Computed values

1. Ca3Pd2Ga7 in R-3m: r²SCAN mean net atomic charge of Ca from Bader analysis 1.34 e, mean net atomic charge of Pd from Bader analysis -0.79 e, mean net atomic charge of Ga from Bader analysis -0.35 e
2. Rb3AlSb2 in Ibam: r2SCAN+rVV10 hole effective mass along the c axis 0.58 m_e, hole effective mass along the a axis 0.80 m_e, hole effective mass along the b axis 26 m_e
3. HfPdCu in P4/nmm: r²SCAN wavelength at the reflectance minimum 740 nm, reflectance at the local minimum of the reflection spectrum 41 %
4. AgTaO2F2 in P21/m: r²SCAN electron band mass 0.92 m_e
5. CsSmMgTe3 in Cmcm: r2SCAN+rVV10 nearest-neighbour bond length d(Mg–Te) 2.76 angstrom, nearest-neighbour bond length d(Sm–Te) 3.16 angstrom, nearest-neighbour bond length d(Cs–Te) 3.82 angstrom
6. SrAg2SiSe3S in P1: r2SCAN+rVV10 bulk-to-shear modulus ratio 2.72, longitudinal elastic wave velocity (vl) 3.68 km s⁻¹, shear-wave speed cs 1.83 km s⁻¹, vm 2.05 km s⁻¹, Debye temperature θD 212 K, minimum lattice thermal conductivity 0.49 W/(m K)
7. Rb2Pd2US4 in C2/m: r²SCAN N_4d(EF) of Pd in states/(eV·Pd atom) 0.37, N_6d(EF) of U in states/(eV·U atom) 0.067, N_5f(EF) of U in states/(eV·U atom) 0.50, N_3p(EF) of S in states/(eV·S atom) 0.14
8. LaOsO5 in C2/c: HSE maximum absolute local magnetic moment on Os (atomic-sphere integration) 0.36 μB, maximum absolute local magnetic moment on O (atomic-sphere integration) 0.14 μB
9. Mg3TaPt4 in P4/mmm: r²SCAN unscreened Drude plasma energy 5.70 eV, smallest eigenvalue of the unscreened plasma frequency tensor 5.41 eV, lowest plasmon excitation energy 16.15 eV, Q_LSP (−ε′/ε″) at 633 nm 0.64, solar absorptance of an opaque sample 32 %, light transmittance τv of a 10 nm layer 27 %
10. BaPd2Sn5 in Immm: r²SCAN nearest-neighbour bond length d(Pd–Sn) 2.65 angstrom, nearest-neighbour bond length d(Ba–Sn) 3.71 angstrom
11. Ca2Zn in I4/mmm: r²SCAN E_f -0.2 eV per atom
12. Y5Ru4Cu in P4/mmm: r²SCAN absorptive part of the interband relative permittivity at 0.5 eV 75, absorptive part of the interband relative permittivity at 0.75 eV 34, absorptive part of the interband relative permittivity at 1 eV 19, absorptive part of the interband relative permittivity at 1.25 eV 17, absorptive part of the interband relative permittivity at 1.5 eV 14, absorptive part of the interband relative permittivity at 2 eV 14
13. ScGaAl2S6 in C2/c: r²SCAN electron band mass 0.81 m_e
14. CaPd4Au8 in I4/mmm: r²SCAN (remark: metallic, and in good metals electrons carry most of the heat) bulk-to-shear modulus ratio 3.91, longitudinal elastic wave velocity (vl) 3.44 km s⁻¹, shear-wave speed cs 1.50 km s⁻¹, vm 1.70 km s⁻¹, Debye temperature θD 192 K, minimum lattice thermal conductivity 0.52 W/(m K)
15. YMgAg4 in C2/m: r²SCAN number of 4d electrons per yttrium atom in filled states 2.3, EF-referenced center of mass of the occupied Y 4d partial DOS -2.13 eV, number of 4d electrons per silver atom in filled states 9.8, EF-referenced center of mass of the occupied Ag 4d partial DOS -5.08 eV
16. neodymium sulfide iodide in R-3m: HSE (remark: 4f levels left out) computed energy band gap 3.3 eV
17. ScMn2B2 in I4/mmm: r²SCAN number of 3d electrons per scandium atom in filled states 1.9, EF-referenced center of mass of the occupied Sc 3d partial DOS -2.63 eV, number of 3d electrons per manganese atom in filled states 5.7, EF-referenced center of mass of the occupied Mn 3d partial DOS -2.73 eV, number of 2p electrons per boron atom in filled states 2.8, EF-referenced center of mass of the occupied B 2p partial DOS -3.30 eV
18. K6SrCl8 in Fm-3m: r2SCAN+rVV10 ΔE_hull 23 meV/atom, atomisation energy per atom 3.60 eV per atom, density ρ 2.07 g/cm³
19. nickel tungstate in C2/m: HSE computed energy band gap 4.7 eV [lab value: NiWO4 (monoclinic wolframite, P2/c): band gap = 3.0 eV (powder, 300 K, optical absorption)]
20. Y4Ir2InGe4 in C2/m: r²SCAN electronic density of states N(EF) with SO coupling 0.51 per eV per atom
21. sodium tellurate dihydrate in C2/c: r2SCAN+rVV10 shifted to the HSE06 gap E_onset (direct absorption, α = 1/μm) 5.18 eV, computed absorption edge offset above Eg 0.26 eV, E_onset (direct absorption, α = 10/μm) 6.03 eV, direct absorption coefficient at 589 nm 0.00 per μm, photovoltaic efficiency limit of a 0.5 μm film from direct optical transitions 0.0 %
22. CuUI6 in C2: r2SCAN+rVV10 shifted to the HSE06 gap index of refraction at 589 nm along a principal axis tilted 10° from a 2.28, RI at 589 nm (20° from the c axis) 2.62, refractive index n along [010] at λ = 589 nm 2.68
23. RbYbInTe3 in Cmcm: r2SCAN+rVV10 EFG Vzz (Rb) 0.87 ×10²¹ V/m², electric field gradient asymmetry η at the rubidium nucleus 0.45, Rb quadrupolar coupling constant CQ (absolute value) 2.82 MHz, highest nuclear quadrupole resonance frequency of rubidium 1.46 MHz, EFG Vzz (In) -7.96 ×10²¹ V/m², electric field gradient asymmetry η at the indium nucleus 0.81
24. ZrNi4Ga in F-43m: r²SCAN volume per atom 13 Å³ per atom
25. BaCoNpO5 in C2/c: HSE computed minimum direct band gap 3.11 eV
26. YCoGa3Ge in I4mm: r²SCAN R(450 nm) 53 %, R(550 nm) 53 %, R(633 nm) 55 %, R(650 nm) 54 %
27. SrMgPt2Sn in I-4m2: r²SCAN Mg quadrupolar coupling constant CQ (absolute value) 2.40 MHz, highest nuclear quadrupole resonance frequency of magnesium 0.720 MHz
28. MgZrRuRh in P4mm: r²SCAN density of states at the Fermi level 0.43 per eV per atom
29. Ni7Sn2GeAs2 in I4/mmm: r²SCAN electronic density of states N(EF) with SO coupling 0.30 per eV per atom
30. RbSrMgBr5 in C2/c: r2SCAN+rVV10 density of states effective mass for electrons 0.37 m_e, effective density of states for electrons at T = 300 K 5.8e+18 per cm³, energy of the next conduction band above the lowest one 1.12 eV, hole mass 11 m_e, valence band DOS mass 7.1 m_e, valence-band effective DOS at 300 K 4.7e+20 per cm³
31. Ca3Ru2O7 in P2/c: r²SCAN density of states at the Fermi level 0.28 per eV per atom
32. AgSe6Cl2 in P-1: HSE maximum absolute local magnetic moment on Ag (atomic-sphere integration) 0.27 μB, maximum absolute local magnetic moment on Se (atomic-sphere integration) 0.11 μB, maximum absolute local magnetic moment on Cl (atomic-sphere integration) 0.10 μB